DFT results

With DFT (LDA), we obtain for InB3N4 (space group Imm2) (at 3 GPa) a density of states within about 0.2 eV of the Fermi level of 0.062 states/eV per atom.
With rigid-ion Morse (force field), we obtain for Ge1 O6 Zr2 (space group P-3m1) an elastic constant C44 of 238.9 GPa, a Poisson's ratio (Hill average) of 0.323, a longitudinal speed of sound in a polycrystal of 8.442 km/s, a transverse speed of sound in a polycrystal of 4.314 km/s and an elastic Debye temperature of 659.6 K.
Calculations on HfCoSi (space group F-43m) with DFT-PBEsol yield a density of states within about 0.2 eV of the Fermi level of 1.451 states/eV per atom, a mean Fermi velocity of 1.712 10⁵ m/s, a spin polarisation near the Fermi level of -24.13 % and a largest spin moment on one atom of 0.414 μB.
With PET-OMat-S (machine-learned potential), we obtain for Bi2 Cd1 Mn1 (space group P4/nmm) (remark: not the ground state) a lowest optical phonon at the zone centre (negative if imaginary) of -35.94 cm⁻¹.
With r2SCAN+D3(BJ), we obtain for Pb1 Si3 Sn6 (space group Cm) (uniaxial [100] strain of -3%) a density of states within about 0.2 eV of the Fermi level of 0.025 states/eV per atom.
With DFT-PBEsol, we obtain for ordered MnSe0.5Te0.5 (space group P-6m2) (uniaxially strained by -3.6% along [0001], zero transverse strain) a calculated band gap of 0.00 eV. When MnSe0.5Te0.5 (alloy, P63mc) is measured, the band gap is 2.7 eV (film, UV-visible optical transmission).
Calculations on Fe1 Ni4 Pt1 (space group P3m1) (+0.5% (0001) biaxial strain) with PET-OMat-S (machine-learned potential) yield a volume of 12.1 Å³/atom.
With PET-OMat-S (machine-learned potential), we obtain for Ag2 Cu1 Sn1 (space group Pmm2) (uniaxial [001] strain of -0.5%) an energy relative to the unstrained cell of 0.029 meV/atom and a uniaxial stress, positive in tension of -0.068 GPa.